Pb4Hg3S6Se [R3m] was studied in r²SCAN, where its effective mass of electrons equals 0.14 mₑ.
Within GW (G0W0 from PBEsol), BaTiSe3 [P3m1] (sheared by +1.5% between the [0001] and [11-20] axes) is found to have a calculated lowest direct band-gap energy E_dir of 1.363 eV. In the lab, unstrained BaTiSe3 (P31c) shows a band gap of 0.2 eV (lowest absorption edge in polarised infrared transmission).
Ni2PdIn2 [P3m1] (on the lattice of Ni2CuIn2) was studied in MACE-MPA-0 (machine-learned potential), where its VRH shear modulus G equals 36.31 GPa, its aggregate Young's modulus Y (VRH) equals 99.30 GPa, its elastic modulus C11 equals 171.0 GPa, its elastic modulus C12 equals 122.8 GPa, its elastic modulus C13 equals 70.16 GPa and its elastic modulus C33 equals 255.8 GPa.
InGaSSe [P3m1] was studied in RPA@r2SCAN (remark: doubtful: it includes the strain energy of another functional's geometry), where its ΔEf equals -0.67 eV/atom.
Within r²SCAN, Ta4RhFe3 [P4/mmm] is found to have a density ρ of 13.89 g/cm^3, an average nearest-neighbor distance of 2.670 angstrom, a unit cell dimension a of 4.374 angstrom, a unit-cell parameter c of 6.214 angstrom and an average of the 8 shortest interatomic distances from the Rh site of 2.708 angstrom.
Within PBEsol, MgSc2SnO6 [P-6m2] is found to have an effective mass of electrons of 0.62 mₑ.
SrIn2S4 [I422] was studied in MS2, where its effective mass of electrons equals 0.30 mₑ.
Within PBEsol, CoAg3Ti3Al [C222] is found to have a ΔEf of 0.02 eV/atom.
Within HSE06+D3, MgGeO3 [P21/m] (under uniaxial strain of +1.5% in the [010] direction) is found to have a mean atomic volume of 12.3 Å^3/atom. In experiments on unstrained MgGeO3 (C2/c), the volume is 10.88 Å³/atom (293 K, diffraction).
Within HSE06+D3, S [C2/c] (+0.75% (100) biaxial strain) is found to have a mean atomic volume of 28.2 Å^3/atom. In the lab, unstrained S (Fddd) shows a volume of 26.15 Å³/atom (293 K, diffraction).
Within PBEsol, Ni2AgS4 [P2/m] (-1.6% (001) biaxial strain) is found to have a density of states N(E) averaged over approximately EF ± 0.4 eV of 0.427 states/eV per atom, a ΔE vs. the undeformed cell of 3.146 meV/atom and a mean biaxial stress (tension positive) of -1.703 GPa.
Within PBEsol, Ga2Si2S5O [Cm] (remark: without LO-TO splitting) is found to have a top zone-centre optical mode of 782 cm⁻¹.